DFT results

When Hf3Ti2GeB8 in P-6m2 is calculated with DFT-r2SCAN, the room-temperature resistivity is 16 μΩ-cm.
As measured, Zn3As2 (I41/acd) has a band gap of 1.0 eV. When Zn3As2 in #2 is calculated with DFT-HSE06, the calculated direct band gap is 0.97 eV.